Calculated properties

[PBE+D3(BJ)] InAlS3 (Cm), -3% uniaxial strain along [010], other dimensions held: static k value = 22
[r2SCAN] scandium indium nitride Sc4In3N7 (C2/m, monoclinic): static k value = 41
[PBEsol] defect chalcopyrite Al2HgSe4, +3% equibiaxial strain in (110), other strain components zero (remark: doubtful): static k value = 12
[PBE+D3] CdI2-type magnesium dibromide, biaxial ε_∥ = +1%, (0001) plane: static k value = 7
[PBE] zinc blende ZnSe (F-43m, cubic), biaxial ε_∥ = +3%, (111) plane (remark: doubtful): static k value = 12; vs measured: unstrained ZnSe (F-43m): static permittivity 9.1 (clamped)
[PBEsol] ordered ZnS0.5Se0.5 (P3m1, trigonal), biaxial ε_∥ = -2.4%, (0001) plane: static k value = 9
[PBEsol] strontium titanium lead oxide Sr2TiPbO6 (I4/m, tetragonal): static k value = 43
[r2SCAN] cubic perovskite potassium trifluorozincate, ε_[001] = -1.6%, uniaxial: static k value = 8; vs measured: unstrained KZnF3 (Pm-3m): static permittivity 8.6 (single crystal, infrared reflectivity at room temperature)
[PBEsol] ordered Al0.5Ga0.5N (P3m1, trigonal): static k value = 9
[PBEsol] beta-Si3N4 (P63/m), started as P63: static k value = 8; vs measured: static permittivity 7.9 (ceramic, hot-pressed, at 10 GHz)
[r2SCAN+D4] Ga2BP3 (Imm2, orthorhombic), biaxial ε_∥ = +3%, (001) plane: static k value = 11
[PBEsol] 3R delafossite CuYO2, [0001] axis strained by +1%, remaining dimensions unchanged: static k value = 11